compound & symmetry & case & functional & remark & result & expt. \\
\hline
wurtzite GaN with Sc on 33.3% of the cation sites & - & (0001) film at +1% biaxial strain, one quasi-random Ga32Sc16N48 cell & r²SCAN+rVV10 & not checked against measurements & a-axis length 3.332 Å; unit-cell edge c 5.133 Å & - \\
polar orthorhombic (Pca21) ZrO2 with Al on 6.25% of the cation sites and compensating vacancies on 1.56% of the O sites & - & (001) film at +1% biaxial strain, one quasi-random Zr30Al2O63 cell & r²SCAN+rVV10 & not checked against measurements & a-axis length 5.309 Å; unit-cell dimension along the b axis 5.094 Å; unit-cell edge c 5.040 Å & - \\
wz-Al₀.₇₅Sc₀.₂₅N with Zr and compensating vacancies on 6.25% and 2.08% of the cation lattice sites, respectively & - & (0001) thin film under -3% biaxial strain, one quasirandom Al₃₂Sc₁₂Zr₃N₄₈ supercell & DFT-r2SCAN & not checked against measurements & a-axis length 3.180 Å; unit-cell edge c 5.110 Å & - \\
polar orthorhombic (Pca21) ZrO2 with Al on 3.12% of the cation sites, Sc on 3.12% of the cation sites and compensating vacancies on 1.56% of the O sites & - & stress-free, one quasi-random Zr30AlScO63 cell & r²SCAN+rVV10 & not checked against measurements & a-axis length 5.254 Å; unit-cell dimension along the b axis 5.051 Å; unit-cell edge c 5.080 Å & - \\
TiSi2 & Fddd & C54 structure, axes b < a < c & RPBE & - & unit cell dimension a 8.318 Å; length of lattice vector b 4.834 Å; unit-cell edge length c 8.601 Å & a = 4.8, b = 8.27, c = 8.55 Å (quoted from Rosenkranz and Frommeyer, on the paper's own axes) \\
antifluorite Rh₂P & - & - & DFT-r2SCAN & - & unit cell dimension a 5.507 Å & a = 5.516 Å \\
Be/O co-substituted wurtzite AlN (2.08% of cation sites Be, 2.08% of anion sites O) & - & zero pressure, one Al₄₇BeN₄₇O SQS & DFT-r2SCAN & not checked against measurements & a-axis length 3.104 Å; unit-cell edge c 4.968 Å & - \\
polar orthorhombic (Pca21) HfO₂ with In on 6.25% of the cation sites and compensating vacancies on 1.56% of the O sites & - & (111) thin film under 0% biaxial strain, one quasirandom Hf₃₀In₂O₆₃ supercell & DFT (LDA) & not checked against measurements & a-axis length 5.191 Å; unit-cell dimension along the b axis 4.987 Å; unit-cell edge c 5.013 Å & - \\
gamma''-NbNi3 & I4/mmm & - & DFT-r2SCAN & - & unit cell dimension a 3.606 Å; unit-cell edge length c 7.414 Å & a = 3.62, c = 7.41 Å (diffraction) \\
SrNiGe & Pnma & c > a > b & DFT-r2SCAN & - & unit cell dimension a 5.718 Å; length of lattice vector b 4.142 Å; unit-cell edge length c 11.421 Å & a = 5.727, b = 4.174, c = 11.4 Å (orthorhombic anti-SnFCl type, 300 K, Pnma setting, X-ray diffraction, on the paper's own axes) \\
Heusler Pd2HfAl & Fm-3m & - & DFT-r2SCAN & the lattice has imaginary phonons at 295 K in one or more functionals & unit cell dimension a 6.386 Å & a = 6.373 Å (polycrystal, powder X-ray diffraction) \\
perovskite-type SrHfO₃ with 2 Ta on the Hf sublattice and 1 vacancy on the Sr sublattice per 8 formula units & - & lowest-energy configuration found, zero stress, space group P1, pseudocubic axes with a ≤ b ≤ c & DFT (LDA) & not checked against measurements & unit-cell dimension a 4.001 Å; length of lattice vector b 4.008 Å; cell parameter along the c axis 4.023 Å; cell volume divided by the number of formula units 64.52 Å3; average cation–anion–cation bond angle between linked octahedra 159.0 °; maximum lattice angle deviation from 90° 0.2 ° & - \\